Simulation summary

| Formula | Symmetry | System | Functional | Remark | Result | experimental value |
|---|---|---|---|---|---|---|
| Sr3MgSe4 | P4/mmm, #123 | - | WC | - | hole eff. mass (directional harmonic avg.) 0.419 m_0 | - |
| Mn2Co2SiGe | P-6m2 | 1 + 1 superlattice | HSEsol | - | net magnetization 1.47 Bohr magnetons per atom | - |
| CoAgCu4 | C2/m, #12 | 2 + 2 superlattice | MACE-MPA-0 (machine-learned potential) | - | formation enthalpy 0.17 eV/atom | - |
| CaCdGa3 | I-4m2, #119 | - | PBEsol | - | computed VBM–CBM gap 0.00 eV | - |
| L12 TiIr3 | Pm-3m, #221 | - | RPA@r2SCAN | - | formation enthalpy -0.74 eV/atom | - |
| ScCu2 | Imma, #74 | - | PBEsol | - | density ρ 6.348 g/cm³; mean distance to the closest neighbouring atom 2.504 Å; lattice constant a 4.146 Å; b lattice parameter 6.182 Å; c 7.024 Å; average distance from Sc to its 16 nearest neighbors 2.981 Å | - |
| VWNi8 | Pmmn, #59 | 2 + 2 superlattice | r2SCAN | - | density ρ 10.42 g/cm³; mean distance to the closest neighbouring atom 2.461 Å; lattice constant a 2.541 Å; b lattice parameter 12.47 Å; c 7.081 Å; average distance from V to its 12 nearest neighbors 2.502 Å | - |
| HfGe | Pnma, #62 | - | r2SCAN | - | atomic volume 18.2 Å^3/atom | - |
| MgHf2C | R-3m | - | OFR2 | - | formation enthalpy -0.58 eV/atom | - |
| Y2MoO2 | I4/mmm, #139 | - | PBEsol+SOC | - | largest on-site spin moment 2.829 μ_B; maximum magnitude of the site-projected orbital moment 0.019 μ_B | - |
| rutile GeO2 | P42/mnm | - | HSE06 | doubtful: two programs disagree under PBEsol | bulk modulus K 254 GPa | bulk modulus 247 GPa (powder, diamond-anvil X-ray diffraction) |
| TiO2 | I41/amd, #141 | - | SG4 | doubtful | hole eff. mass (directional harmonic avg.) 1.308 m_0 | TiO2 (anatase, I41/amd): hole mass 0.8 m_e |
| Zr2V3W | R-3m | - | r2SCAN | - | average DOS within approximately ±0.4 eV of the Fermi level 1.363 states/eV per atom | - |
| Y3CdN | P4/mmm, #123 | - | TPSS | - | average DOS within approximately ±0.4 eV of the Fermi level 0.983 states/eV per atom | - |
| Pb2HfZrO6 | Amm2, #38 | 2 + 2 superlattice | PBEsol | - | electron effective mass m* 0.34 m_0 | - |
| HfLi2Ag2Hg | Cm | - | PET-MAD-S 1.6 (machine-learned potential) | doubtful: it relaxed to a cell whose proportions differ from the given one's by over 8% | bulk modulus K 55 GPa | - |
| B2 HfRu | - | - | PBEsol+DMFT | - | highest long-lived on-site d-electron moment in the paramagnetic (PM) phase 0.034 μ_B; highest instantaneous on-site magnetic moment of the d electrons 1.452 μ_B; quasiparticle mass enhancement 1/Z 1.051 | - |
| SnAu | P6/mmm, #191 | 3 + 3 superlattice | r2SCAN-L | - | average DOS within approximately ±0.4 eV of the Fermi level 0.446 states/eV per atom | - |
| ZrVPt4Ga2 | P-3m1, #164 | 2 + 2 superlattice | PBEsol | - | elastic-constant Debye temperature T_D 264.9 K | - |
| SmScAs2 | R-3m, #166 | - | PBEsol+SOC | - | net magnetization 1.30 Bohr magnetons per atom | - |
| HfVNi2Ge2 | Pmm2, #25 | 1 + 1 superlattice | WC | - | average DOS within approximately ±0.4 eV of the Fermi level 0.800 states/eV per atom; spin polarization near E_F 5.55 %; largest on-site spin moment 0.188 μ_B | - |
| HfZrGe2 | P21/m | 4 + 4 superlattice | SevenNet-l3i5 (machine-learned potential) | - | formation enthalpy -0.73 eV/atom | - |
| Pt3Rh3Mg4In2 | P4/mmm, #123 | 1 + 1 superlattice | rMS-RPBEl | doubtful: it includes the strain energy of another functional's geometry | formation enthalpy -0.60 eV/atom | - |
| Hf2FeIr | Fm-3m, #225 | - | LAK | - | computed VBM–CBM gap 0.00 eV | - |
| LaRuIrAsSi | P4mm | 1 + 1 superlattice | vdW-DF3-opt1 | doubtful: it includes the strain energy of another functional's geometry | formation enthalpy -0.85 eV/atom | - |
| Ni3GeTe2 | - | free-standing 2D crystal, two layers, turned 180°, Te over Te | PBEsol+DMFT | - | computed VBM–CBM gap 0.00 eV | - |
| ZrScCu2Si2 | Pmn21 | 2 + 2 superlattice | PET-OMat-S (machine-learned potential) | - | polycrystalline shear modulus in the Voigt-Reuss-Hill approximation 74.77 GPa; isotropic Young's modulus in the Voigt–Reuss–Hill (VRH) scheme 187.7 GPa; ν_VRH 0.255; isotropic aggregate V_P 6.335 km s⁻¹; transverse acoustic velocity v_T in polycrystalline form 3.634 km s⁻¹; elastic-constant Debye temperature T_D 480.8 K | - |
| MgAgAs | P4/nmm, #129 | - | LDA | doubtful: it includes the strain energy of another functional's geometry | formation enthalpy -0.29 eV/atom | - |
| Au2ZnGeTe4 | I-4, #82 | - | optPBE-vdW | - | formation enthalpy -0.11 eV/atom | - |
| PdCd2Cu2Au2 | Pm, #6 | 2 + 2 superlattice | PBEsol | - | atomic volume 16.7 Å^3/atom | - |
| SrCaF4 | P4/mmm, #123 | 3 + 3 superlattice | PBEsol | - | computed VBM–CBM gap 6.92 eV | - |
| CsCl-type VRu | - | - | LDA | - | atomic volume 12.8 Å^3/atom | volume 13.50 Å³/atom (diffraction) |